DFT results

Ca$_{7}$La$_{2}$LuO$_{9}$Sm (Cmmm, No. 65); r²SCAN0 (remark: 4f moments left out); site magnetic moment (max.): 0.21 μB; net magnetization: 0.07 T
BaMn$_{2}$As$_{2}$ (barium manganese arsenide) (I4/mmm, No. 139); DFT (r2SCAN); site magnetic moment (max.): 3.94 μB; net magnetization: 0.00 T; min(E$_{non}$-FM) − E$_{FM}$: -441.2 meV per magnetic atom [experimental value: ordered moment = 3.9 μB (ThCr2Si2 type, for Mn)]
Cu$_{2}$Mn$_{3}$Te$_{4}$ (Pbcn, No. 60); DFT (r2SCAN); site magnetic moment (max.): 4.43 μB; net magnetization: 0.00 T; min(E$_{non}$-FM) − E$_{FM}$: -121.2 meV per magnetic atom
Ca$_{2}$CuMo (P2/m, No. 10); DFT (r2SCAN) (remark: the magnetic order is undecided); site magnetic moment (max.): 0.02 μB; net magnetization: 0.00 T; unsigned degree of spin polarisation at E$_{F}$: 1 %
Co$_{4}$GeNb$_{5}$ (R3m, No. 160); DFT (r2SCAN); site magnetic moment (max.): 1.71 μB; net magnetization: 0.39 T; unsigned degree of spin polarisation at E$_{F}$: 75 %; min(E$_{non}$-FM) − E$_{FM}$: 17 meV per magnetic atom
Si$_{2}$SnZr$_{6}$ (Pnnm, No. 58); DFT (r2SCAN) (remark: the magnetic order is undecided); site magnetic moment (max.): 0.07 μB; net magnetization: 0.03 T; unsigned degree of spin polarisation at E$_{F}$: 9 %; min(E$_{non}$-FM) − E$_{FM}$: 1 meV per magnetic atom
Ag$_{2}$IrO$_{6}$W (C2, No. 5); DFT (r2SCAN) (remark: the magnetic order is undecided); site magnetic moment (max.): 0.42 μB; net magnetization: 0.09 T; unsigned degree of spin polarisation at E$_{F}$: 100 %; min(E$_{non}$-FM) − E$_{FM}$: 1 meV per magnetic atom
Pt$_{3}$Ru$_{2}$V$_{5}$ (Cmmm, No. 65); DFT (r2SCAN); site magnetic moment (max.): 1.34 μB; net magnetization: 0.00 T; unsigned degree of spin polarisation at E$_{F}$: 0.00 %; min(E$_{non}$-FM) − E$_{FM}$: -71 meV per magnetic atom